Calculated properties

At the GGA-PBE level, YMnO3 (P63cm) shows an energy of formation of -2.7 eV/atom.
At the HSE06+D3 level, fcc Ca (Fm-3m) shows a volume of 41 Å³/atom. When Ca (Fm-3m) is measured, the volume is 43.63 Å³/atom (299 K, diffraction).
According to DFT-LDA, Al3U (Pm-3m) (remark: in its own antiferromagnetic order) has a net moment of 0.0 μB/atom.
According to B3LYP, CrCl3 (C2/m) (remark: it relaxed far from the starting structure) has a lattice constant a of 6.132 Å, a lattice constant b of 10.621 Å, a lattice constant c of 9.874 Å and a cell angle β of 102.10 degrees. When it is measured, a = 5.96, b = 10.319, c = 6.116 Å (monoclinic, powder, 293 K, neutron diffraction, on the paper's own axes).
According to rVV10, PdSe (P42/mbc) has a calculated band gap of 0.1 eV. Experiment gives PdSe (P42/m) a band gap of 0.2 eV (thermal gap).
According to r2SCAN+rVV10, cubic Sc2O3 (Ia-3) has a static permittivity of 15. Experimentally, Sc2O3 (Ia-3) has a static permittivity of 14.
At the optB88-vdW level, GaInO3 II shows an energy of formation of -1.9 eV/atom.
At the vdW-DF-cx level, C15 Co2Nb (Fd-3m) shows an energy of formation of -0.2 eV/atom. When it is measured, the formation enthalpy is -13.7 kcal/mol (298 K).
At the LC-ωPBE level, Ta2K3AsSe11 (Cc) (after r2SCAN+rVV10 structural relaxation) shows a calculated band gap of 6.6 eV.
At the RPBE level, ThBa3Se7 (Imm2) shows a lattice constant a of 5.946 Å, a lattice constant b of 12.771 Å and a lattice constant c of 9.773 Å.
According to PBEsol with its own U and V, hübnerite (WMnO4) (using the r2SCAN+U-optimized structure) has a spin moment of Mn of 4.21 μB. As measured, it has an ordered moment of 4.6 μB (for Mn, at a low temperature, by neutron powder diffraction, on a polycrystal).
According to DFT-LDA, pyrite-type MnTe2 has a spin moment of Mn of 1.73 μB. As measured, it has an ordered moment of 5 μB (cubic, for Mn, 4.2 K).
According to r2SCAN meta-GGA, tetragonal KO2 (I4/mmm) has a volume of 17 Å³/atom. Experimentally, it has a volume of 18.16 Å³/atom (diffraction).
According to r2SCAN meta-GGA, trigonal NbLiO3 (after r2SCAN+rVV10 structural relaxation) has an electronic permittivity of 4.94. Measurements on NbLiO3 (R3c) find an electronic permittivity of 4.5 (single crystal, at 1060 nm, square of refractive index at 1.06 um).
At the r2SCAN meta-GGA level, K2SO4 (Pnma) shows an energy of formation of -2.0 eV/atom. Measurements on it find a formation enthalpy of -344.3 kcal/mol (298 K).
According to rev-vdW-DF2, Sn3NaK3Se8 (P4/nbm) has a lattice constant a of 8.120 Å and a lattice constant c of 13.780 Å.